Calculated properties

* Ga2Ru in #70, 3 GPa: r2SCAN calculated minimum vertical band gap 1.168 eV
* MgHg4S4Se in R3m: EV93 calculated minimum vertical band gap 0.414 eV
* CdHgS8Zn6 in #156: HSE06 calculated minimum vertical band gap 1.874 eV
* SnGeO4 in I-4m2: HSE06 calculated minimum vertical band gap 3.827 eV
* AsCaCdSbSr in #36, uniaxially strained by +1% along [100]: r2SCAN calculated minimum vertical band gap 0.981 eV
* C3N6Y2 in #12, biaxially strained by -2.4% in the (001) plane: LC-ωPBE calculated minimum vertical band gap 8.887 eV, elastic strain energy 8.471 meV per atom, mean in-plane stress (negative in compression) -4.655 GPa
* EuFMnSb in #59, 4.5 GPa: SOGGA11-X calculated minimum vertical band gap 2.776 eV, maximum local spin moment 6.749 Bohr magnetons
* HMgPRa in #156: WC calculated minimum vertical band gap 2.206 eV
* HgMoO4 in #15, biaxially strained by -1.2% in the (100) plane: vdW-DF3-opt1 calculated minimum vertical band gap 2.288 eV
* TeZn in #181: PBEsol+D3(BJ) calculated minimum vertical band gap 0.385 eV [observed: TeZn (F-43m): band gap = 2.39 eV (2 K)]
* hexagonal ILiO3: r2SCAN calculated minimum vertical band gap 4.378 eV
* GaLuTe3 in #36, constrained to the ScGaTe3 lattice: DD-PBE0 calculated minimum vertical band gap 0.837 eV
* TiS2 in P42/mnm: HISS (remark: doubtful) calculated minimum vertical band gap 0.661 eV
* GeSi in #38: B1WC calculated minimum vertical band gap 1.335 eV
* Al3As2InP2 in #115, uniaxial ε_[110] = +2%, ε⊥ = 0: HSE06 calculated minimum vertical band gap 2.022 eV
* CGe3O8 in #1, constrained to the Si3CO8 lattice: HSE06 calculated minimum vertical band gap 6.151 eV